First-principles data

LaF₃ in P6₃/m, No. 176; DFT (PBEsol); VRH shear modulus G: 22.68 GPa; Hill Young's modulus E_H: 59.68 GPa; second-order elastic constant C11: 64.56 GPa; second-order elastic constant C12: 42.89 GPa; second-order elastic constant C13: 36.97 GPa [lab value: LaF3 (P-3c1): shear modulus = 46 GPa, Young's modulus = 120 GPa]
Cu₈Ag in P-31m, No. 162, -0.5% axial strain in the [1-100] direction; PET-OMat-S (machine-learned potential); mean atomic volume: 12.5 Å³ per atom
VFe2C in Pna21, -2.25% uniaxial strain along [100], other dimensions held; DFT (PBEsol); DOS near E_F (about ±0.4 eV): 0.965 states/eV per atom; spin polarization P close to the Fermi level: -12.06 %; maximum site-projected spin moment: 0.631 Bohr magnetons; energy difference ΔE with respect to the unstrained lattice: 7.475 meV atom⁻¹; axial stress under uniaxial loading (tensile positive): -11.83 GPa
Nb₃TaAs₂P₂ in Cm, No. 8, under biaxial strain of +0.75% in the (001) plane; r2SCAN meta-GGA; mean atomic volume: 16.8 Å³ per atom
BaPd2As2 in C2/m, at 3 GPa; r2SCAN meta-GGA (remark: doubtful); DOS near E_F (about ±0.2 eV): 0.414 states/eV per atom
C₂N₂S in Pbca, No. 61, under biaxial strain of +3% in the (100) plane; r2SCAN+D3(BJ); mean atomic volume: 17.6 Å³ per atom [lab value: unstrained C2N2S (Pbca): volume = 18.88 Å³/atom (diffraction)]
La₂LuYO₆ in P-3m1, No. 164; SG4; B_0: 108 GPa
TiSc₂Ge in Cmcm, No. 63; DFT (PBEsol) (remark: doubtful: it relaxed to a cell whose proportions differ from the given one's by over 8%); DOS near E_F (about ±0.2 eV): 1.186 states/eV per atom; spin polarization P close to the Fermi level: -31.44 %; VRH shear modulus G: 32.67 GPa; Hill Young's modulus E_H: 87.49 GPa; maximum site-projected spin moment: 0.689 Bohr magnetons; Voigt-Reuss-Hill Poisson ratio ν_VRH: 0.339
Nb₂Mg₂O₇ in C2/m, No. 12; DFT (PBEsol); mean atomic volume: 13.4 Å³ per atom
Na₂CsAsSe₄ in I-42m, No. 121; DFT-LDA; E_form: -0.71 eV/atom
Cu₅Ti in F-43m, No. 216, +0.5% axial strain in the [110] direction; DFT-LDA; DOS near E_F (about ±0.2 eV): 0.708 states/eV per atom
IrBa₃O₆ in C2/m, No. 12; DFT (PBEsol); E_form: -2.11 eV/atom
Mg₈SSe₇ in P3m1, No. 156, under biaxial strain of -3% in the (0001) plane; evGW0@r2SCAN; calculated smallest direct gap: 4.444 eV
Cu₅Ag₂ in R-3m, No. 166; DFT (PBEsol); B_0: 147 GPa
AgCu2GaTe4 in Pmm2; PET-OMat-S (machine-learned potential); mean atomic volume: 28.2 Å³ per atom
Ni₉Nb₄Ti₂ in C2/m, No. 12; r2SCAN+rVV10 (remark: doubtful: it includes the strain energy of another functional's geometry); E_form: -0.17 eV/atom
AuLiSr₂O₄ in P4/mmm, No. 123; SevenNet-l3i5 (machine-learned potential); E_form: -1.87 eV/atom
Ga₄Pd₃AuSr₂ in P-4m2, No. 115; DFT-LDA (remark: doubtful: it includes the strain energy of another functional's geometry); E_form: -0.69 eV/atom
Li2O in Pnma, at 8 GPa; CHGNet 0.3.0 (machine-learned potential); mean atomic volume: 7.3 Å³ per atom [lab value: Li2O (Fm-3m) at ambient pressure: volume = 8.26 Å³/atom (diffraction)]
CuPt₃Co₃ in Cm, No. 8; optB88-vdW; magnetization M: 0.90 μ_B/atom
Al₂CdC in P6₃/mmc, No. 194; MACE-MPA-0 (machine-learned potential); VRH shear modulus G: 29.85 GPa; Hill Young's modulus E_H: 80.41 GPa; second-order elastic constant C11: 164.3 GPa; second-order elastic constant C12: 71.82 GPa; second-order elastic constant C13: 38.73 GPa; second-order elastic constant C33: 163.4 GPa
PtCoMn₂ in P4/mmm, No. 123; DFT (PBEsol); mass per unit volume: 11.66 g cm⁻³; mean distance to the closest neighbouring atom: 2.565 angstrom; length of lattice vector a: 4.111 angstrom; cell length c: 3.068 angstrom; mean distance between the platinum site and the 12 closest atoms: 2.679 angstrom
Ga4N2PSb in Amm2; WC; mean atomic volume: 17.5 Å³ per atom
CoRh₂Si in I4/mmm, No. 139; DFT (PBEsol) (remark: without LO-TO splitting); highest phonon wavenumber at q = 0 (without LO–TO splitting): 297 cm^-1